DFT results

Crystal; Symmetry; Functional; Remark; Formation energy from the elements [eV per atom]; measured
CsCl-type TmAu; #221; revTPSS; -; -0.84; -
rhombohedral gallium fluoride; -; PBE; -; -2.58; formation enthalpy = -1163 kJ/mol (298 K)
ferroelectric sodium nitrite; -; LDA; -; -1.15; formation enthalpy = -359 kJ/mol (298 K, tabulated standard enthalpy)
ScAg2; #139; BLYP; -; -0.34; -
CsSnI3 (cesium tin iodide); #62; HSEsol; it relaxed far from the starting structure; -1.02; -
francisite (BiCu3O2(SeO3)2Cl); -; r2SCAN+rVV10, corrected for spin-orbit coupling; -; -0.94; -
antifluorite sodium sulfide; #225; PBEsol; -; -1.07; formation enthalpy = -364.8 kJ/mol (298 K)
Na2SO3 (sodium sulfite); #147; r2SCAN; -; -1.82; formation enthalpy = -1100.8 kJ/mol (298 K)